Computed values

PBE run on TiSn2N4 [I-42d] finished: crystallographic density Dx = 5.480 g/cc, average nearest-neighbor distance = 1.970 Å, lattice parameter a = 7.458 Å, lattice parameter c = 7.437 Å, average distance from the Sn site to its 4 nearest neighbors = 2.071 Å
PBE run on orthorhombic Sr2SBr2 [Ibam] finished: crystallographic density Dx = 3.330 g/cc, average nearest-neighbor distance = 2.946 Å, lattice parameter a = 7.946 Å, cell parameter along the b axis = 11.62 Å, lattice parameter c = 7.932 Å, average distance from the Br site to its 3 nearest neighbors = 3.140 Å
PBEsol run on VCoSi [F-43m], -3% biaxial strain in the (001) plane finished: crystallographic density Dx = 6.155 g/cc, average nearest-neighbor distance = 2.297 Å, minimum first-shell coordination distance d_min of Si = 2.297 Å, maximum first-shell bond length around silicon = 2.297 Å, out-of-plane strain ε⊥ for the (001) orientation = 2.660 %
rev-vdW-DF2 run on rhombohedral graphite (C), initial space group C2/m finished: crystallographic density Dx = 2.297 g/cc, average nearest-neighbor distance = 1.424 Å, lattice parameter a = 2.466 Å, lattice parameter c = 9.893 Å, d_min(C–any atom) = 1.424 Å; vs experiment: a = 2.461, c = 10.061 Å (graphite β, rhombohedral, hexagonal axes); C (phase not stated): density 3.5 g/cm³ (293 K, higher of two allotrope values)
PBEsol run on orthorhombic MnZr2MoB8 [Pmmm] finished: crystallographic density Dx = 6.372 g/cc, average nearest-neighbor distance = 1.997 Å, lattice parameter a = 3.093 Å, cell parameter along the b axis = 5.412 Å, lattice parameter c = 6.536 Å, average distance from the Mn site to its 12 nearest neighbors = 2.342 Å
PBE run on trigonal Au2Ge2S5 [P-3m1] finished: crystallographic density Dx = 6.879 g/cc, average nearest-neighbor distance = 2.596 Å, lattice parameter a = 3.778 Å, lattice parameter c = 13.66 Å, average distance from the S site to its 6 nearest neighbors = 2.676 Å
PBEsol run on YTaO4 [P-4m2] finished: crystallographic density Dx = 8.225 g/cc, average nearest-neighbor distance = 2.094 Å, lattice parameter a = 3.553 Å, lattice parameter c = 5.340 Å, average distance from the Y site to its 4 nearest neighbors = 2.170 Å; vs experiment: YTaO4 (phase not stated): density 7.5 g/cm³ (Nb-activated phosphor)
PBE run on monoclinic CsH2SbO4 [P21] finished: crystallographic density Dx = 3.585 g/cc, average nearest-neighbor distance = 1.526 Å, lattice parameter a = 5.162 Å, cell parameter along the b axis = 7.024 Å, lattice parameter c = 8.474 Å, ∠(a, c) of the conventional cell = 104.8 deg
PBEsol run on ScLuO3 [P3m1] finished: crystallographic density Dx = 7.706 g/cc, average nearest-neighbor distance = 2.137 Å, lattice parameter a = 3.453 Å, lattice parameter c = 5.592 Å, average distance from the Sc site to its 4 nearest neighbors = 2.057 Å
PBEsol run on tetragonal WS3 [P4/nmm] finished: crystallographic density Dx = 4.010 g/cc, average nearest-neighbor distance = 2.210 Å, lattice parameter a = 6.294 Å, lattice parameter c = 5.853 Å, d_min(W–any atom) = 2.117 Å
PBEsol run on rhombohedral Ba2BiTaO6 finished: crystallographic density Dx = 8.118 g/cc, average nearest-neighbor distance = 2.164 Å, lattice parameter a = 6.075 Å, lattice parameter c = 14.60 Å, average distance from the Bi site to its 6 nearest neighbors = 2.339 Å
PBE run on tetragonal HfGeTi2O8 [P422] finished: crystallographic density Dx = 6.484 g/cc, average nearest-neighbor distance = 1.933 Å, lattice parameter a = 4.996 Å, lattice parameter c = 4.872 Å, average distance from the Ge site to its 8 nearest neighbors = 2.125 Å
PBE run on trigonal Hg3SeTe2 [P3m1] finished: crystallographic density Dx = 7.435 g/cc, average nearest-neighbor distance = 2.796 Å, lattice parameter a = 4.621 Å, lattice parameter c = 11.30 Å, average distance from the Hg site to its 4 nearest neighbors = 2.830 Å
r²SCAN run on tetragonal SnO2 [I-42d] finished: crystallographic density Dx = 3.719 g/cc, average nearest-neighbor distance = 1.947 Å, lattice parameter a = 5.787 Å, lattice parameter c = 8.036 Å, average distance from the O site to its 2 nearest neighbors = 1.947 Å; vs experiment: SnO2 (cassiterite, P42/mnm): density 7 g/cm³ (synthetic)
PBE+D3(BJ) run on tetragonal Bi2Sr2MgCu2O8 [I4/mmm] finished: crystallographic density Dx = 6.979 g/cc, average nearest-neighbor distance = 2.143 Å, lattice parameter a = 3.695 Å, lattice parameter c = 30.42 Å, average distance from the Mg site to its 8 nearest neighbors = 2.316 Å
PBEsol run on trigonal Zr3Ta2 [P3m1] finished: crystallographic density Dx = 10.40 g/cc, average nearest-neighbor distance = 2.997 Å, lattice parameter a = 2.997 Å, lattice parameter c = 26.10 Å, average distance from the Zr site to its 12 nearest neighbors = 3.084 Å
PBEsol run on tetragonal PtCo2Si3 [P4/mmm] finished: crystallographic density Dx = 9.439 g/cc, average nearest-neighbor distance = 2.438 Å, lattice parameter a = 2.752 Å, lattice parameter c = 9.229 Å, average distance from the Pt site to its 14 nearest neighbors = 2.773 Å
PBEsol run on tetragonal ordered Cd0.5Zn0.5Te [P-4m2] finished: crystallographic density Dx = 5.853 g/cc, average nearest-neighbor distance = 2.678 Å, lattice parameter a = 4.417 Å, lattice parameter c = 6.297 Å, average distance from the Cd site to its 4 nearest neighbors = 2.785 Å
PBEsol run on tetragonal Pb2FeNbO6 [P4/mmm], (100) in-plane biaxial strain of +1.5% finished: crystallographic density Dx = 8.675 g/cc, average nearest-neighbor distance = 2.106 Å, minimum first-shell coordination distance d_min of O = 1.959 Å, out-of-plane strain ε⊥ for the (100) orientation = -0.909 %; vs experiment: unstrained PbNb0.5Fe0.5O3 (alloy, rhombohedral perovskite, R3m): density 8.47 g/cm³ (ceramic, 298 K, X-ray density, X-ray diffraction)
PBE run on wolframite InTaO4 [P2/c] finished: crystallographic density Dx = 7.979 g/cc, average nearest-neighbor distance = 1.979 Å, lattice parameter a = 4.884 Å, cell parameter along the b axis = 5.876 Å, lattice parameter c = 5.218 Å, ∠(a, c) of the conventional cell = 91.36 deg; vs experiment: a = 4.826, b = 5.775, c = 5.155 Å (wolframite, powder XRD, on the paper's own axes)
PBEsol run on cubic Cs2HgSe [Fm-3m] finished: crystallographic density Dx = 5.989 g/cc, average nearest-neighbor distance = 3.662 Å, lattice parameter a = 8.457 Å, average distance from the Se site to its 8 nearest neighbors = 3.662 Å
PBEsol run on tetragonal PbAl2TiO6 [I-42m] finished: crystallographic density Dx = 6.666 g/cc, average nearest-neighbor distance = 1.973 Å, lattice parameter a = 5.227 Å, lattice parameter c = 7.385 Å, average distance from the Ti site to its 4 nearest neighbors = 1.990 Å
PBE run on orthorhombic Al3AsSb2 [Imm2] finished: crystallographic density Dx = 3.967 g/cc, average nearest-neighbor distance = 2.561 Å, lattice parameter a = 4.292 Å, cell parameter along the b axis = 12.87 Å, lattice parameter c = 6.056 Å, average distance from the Al site to its 4 nearest neighbors = 2.628 Å
PBE run on monoclinic MgHfSi2O7 [C2] finished: crystallographic density Dx = 4.755 g/cc, average nearest-neighbor distance = 1.718 Å, lattice parameter a = 6.579 Å, cell parameter along the b axis = 8.513 Å, lattice parameter c = 4.761 Å, ∠(a, c) of the conventional cell = 103.7 deg